Computed values

carbon monoxide (space group Pnma, no. 62)
functional: r2SCAN+D3(BJ)
volume: 19.8 Å³ per atom

MnCoB₂ (space group Pmc2₁, no. 26), pressure: 6 GPa
functional: PBEsol
volume: 7.7 Å³ per atom

Ta₅WRu₆ (space group Immm, no. 71)
functional: r2SCAN+rVV10
volume: 15.5 Å³ per atom

ordered Ti₀.₅Hf₀.₅N (space group R3̄m, no. 166), pressure: 2 GPa
functional: r²SCAN
volume: 10.5 Å³ per atom

NbRu₂Al₃ (space group P4/mmm, no. 123)
functional: PBEsol
volume: 14.3 Å³ per atom

LaMnTiGe₂ (space group I4̄m2, no. 119)
functional: LDA
volume: 18.1 Å³ per atom

Zn₃PbTe₄ (space group P4̄3m, no. 215)
functional: r²SCAN
volume: 33.0 Å³ per atom

Mg₅B₃O₉F (space group Cm, no. 8)
functional: r²SCAN
volume: 9.7 Å³ per atom

LaYSbAs (space group R3m, no. 160)
functional: PBEsol
volume: 28.4 Å³ per atom

C₁₂H₁₄MnN₄O₁₄ (space group P1̄, no. 2)
functional: rVV10
volume: 9.4 Å³ per atom
measured: volume 9.99 Å³/atom (297 K, diffraction)

Ti₂Si₂MoC₅ (space group P3m1, no. 156), P3m1 atomic arrangement with 12% mixed pairs
functional: r²SCAN
volume: 11.9 Å³ per atom

CaLa₂Ni₄Ga₂ (space group C2/m, no. 12)
functional: r²SCAN
volume: 19.2 Å³ per atom

antifluorite potassium hexachlorostannate
functional: LAK
volume: 27.1 Å³ per atom
measured: volume 27.45 Å³/atom (diffraction)

Ta₄Co₅P₅ (space group I4̄, no. 82), pressure: 4 GPa
functional: HSE06
volume: 14.2 Å³ per atom

W₂MoSe₃STe₂ (space group P1, no. 1), P1 atomic arrangement with 46% mixed pairs
functional: HSE06+D3
volume: 21.4 Å³ per atom

t-selenium, +4.5% [112̄0] uniaxial strain
functional: vdW-DF2
volume: 31.8 Å³ per atom
measured: unstrained Se (P3121): volume 27.26 Å³/atom (diffraction)